Calculated properties

[r2SCAN+rVV10] SnGe6Se3Te4 (R3m, No. 160): calculated minimum direct band gap = 0.462 eV
[r2SCAN] InZrSc2 (P4/mmm, No. 123): D(E) averaged from about 0.2 eV below to about 0.2 eV above EF = 0.846 states/eV per atom, Fermi velocity averaged over the Fermi surface = 3.327 10⁵ m/s, Hill shear modulus = 45.21 GPa, Hill Young's modulus EH = 113.1 GPa, single-crystal elastic constant C11 = 134.9 GPa, single-crystal elastic constant C12 = 28.21 GPa
[MEAM (force field)] L12 Cu3Pt, +3% uniaxial strain along [110], other dimensions held: energy difference ΔE with respect to the unstrained lattice = 7.610 meV atom⁻¹, uniaxial normal stress (compression negative) = 6.057 GPa
[PBEsol] CuNpSbO (P4/nmm, No. 129), +3.6% shear strain between [110] and [001]: D(E) averaged from about 0.2 eV below to about 0.2 eV above EF = 1.519 states/eV per atom, spin polarization near EF = 87.62 %, highest spin moment of any atom = 3.434 μ_B, energy difference ΔE with respect to the unstrained lattice = 3.623 meV atom⁻¹, shear stress component = 1.912 GPa
[LDA] Ga2In2S3Te (Pm, No. 6) (remark: doubtful: it relaxed to a cell whose proportions differ from the given one's by over 8%): formation energy per atom = -0.53 eV per atom
[MS1] InAu6Sr2 (Fm-3m, No. 225) (remark: doubtful): D(E) averaged from about 0.2 eV below to about 0.2 eV above EF = 0.237 states/eV per atom
[MS0] Al3Au2IrHf3 (P-62m, No. 189), at 4 GPa: D(E) averaged from about 0.2 eV below to about 0.2 eV above EF = 0.444 states/eV per atom
[HSE06] Sr3SiH2 (Cmcm, No. 63): atomic volume = 25.3 Å³/atom
[PBEsol] Mn3N2 (I4/mmm), +1% biaxial strain in the (001) plane (remark: not the ground state): atomic volume = 9.4 Å³/atom
[MN15-L] Na2O (P42/mnm): electron band mass = 0.31 m_e
[PBEsol+DMFT] NiPd2Mn3 (Imma, No. 74): max. long-lived d moment (PM state) = 3.908 μ_B, maximum equal-time d-shell moment = 3.995 μ_B
[PBEsol] SiGe (Cm): atomic volume = 23.2 Å³/atom
[MACE-MPA-0 (machine-learned potential)] GaOs2W (P4/mmm, No. 123): formation energy per atom = -0.03 eV per atom
[rVV10] C7H6N4Se3 (P-1), on the lattice of C7H6N4S3: calculated minimum direct band gap = 1.166 eV
[PET-MAD-S 1.6 (machine-learned potential)] Ti6O (P-31m), -2.4% biaxial strain in the (11-20) plane: energy difference ΔE with respect to the unstrained lattice = 11.91 meV atom⁻¹, mean in-plane stress σ∥ (positive = tensile) = -5.261 GPa
[PBE] Ru5Cr3B2 (P4/mbm, No. 127): atomic volume = 12.1 Å³/atom
[r2SCAN] Ta3TiMn8Ga4 (Pm-3m) (remark: doubtful): D(E) averaged from about 0.4 eV below to about 0.4 eV above EF = 0.601 states/eV per atom, spin polarization near EF = -10.09 %, highest spin moment of any atom = 3.149 μ_B
[r2SCAN] Au2Pd2AgNi (P3m1, No. 156), on the lattice of NiAgPd2In2: D(E) averaged from about 0.2 eV below to about 0.2 eV above EF = 0.474 states/eV per atom, spin polarization near EF = -49.62 %, highest spin moment of any atom = 0.972 μ_B
[r2SCAN] Zn2Ba (Imma, No. 74): B0 = 31 GPa
[GFN1-xTB (tight binding)] Sn5Si3 (P-4m2): B0 = 64 GPa
[LDA] Re2SnS6 (P3m1): calculated energy band gap = 0.00 eV
[r2SCAN+rVV10] CS2 (P42/mnm, No. 136), at 6 GPa: electron band mass = 0.67 m_e
[r2SCAN] Heusler NbCo2Al (Fm-3m), at 2 GPa: D(E) averaged from about 0.2 eV below to about 0.2 eV above EF = 0.211 states/eV per atom, Fermi velocity averaged over the Fermi surface = 4.630 10⁵ m/s, spin polarization near EF = 99.98 %, highest spin moment of any atom = 1.181 μ_B [observed: NbCo2Al (Fm-3m) at ambient pressure: ordered moment = 0.67 μB (for Co)]
[r2SCAN+D3(BJ)] HgBrI (Cmc21, No. 36): atomic volume = 36.5 Å³/atom